- AgPt3 (Pmmm, orthorhombic): PET-OMAD-S (machine-learned potential) heat of formation 0.05 eV per atom
- AsCrF6 (R-3, rhombohedral): HSE06 hybrid DFT V/N 14.2 Å3/atom
- MoAs2 (C2/m, monoclinic), -1.6% biaxial strain parallel to (001): HSE06 hybrid DFT V/N 16.1 Å3/atom [experiment: unstrained MoAs2 (C2): volume = 16.77 Å³/atom (diffraction)]
- PtCdF6 (R-3, rhombohedral): DFT (PBEsol) V/N 13.9 Å3/atom [experiment: volume = 13.82 Å³/atom (diffraction)]